Simulation summary

ordered Mg0.2Zn0.8O (I-4, #82) was studied in MACE-MPA-0 (machine-learned potential), where its volume equals 12.4 Å³ per atom. Within PBE+D3, a sheet of Bi2Te2Se is found to have a calculated smallest direct gap of 1.218 eV. Within PBEsol, CuCo2AlO4 (C2/m, #12) (-1.5% biaxial strain in the (001) plane) is found to have a longest distance from Al to its first shell of neighbours of 1.842 Å and a strain normal to the (001) plane of 1.571 %. Within PBE0@PBE, ordered Cd0.5Zn0.5Te (R3m, #160) (at 1 GPa) is found to have a calculated band gap of 2.12 eV. Within r²SCAN, cubic Laves phase Mg2La is found to have a volume of 28.2 Å³ per atom. In the lab, Mg2La (Fd-3m) shows a volume of 28.27 Å³/atom (diffraction). Within PBEsol, PbCaZrSnO6 (F-43m) (remark: doubtful) is found to have a hole mass (harmonic mean over directions) of 1.458 m_e. Within rev-vdW-DF2, Ge2SSe (P21/m) (+2.4% biaxial strain in the (001) plane) is found to have an electron effective mass of 0.28 electron masses. InSbS3 (R3m, #160) was studied in PET-OMAD-S+D3(BJ) (machine-learned potential), where its volume equals 21.5 Å³ per atom.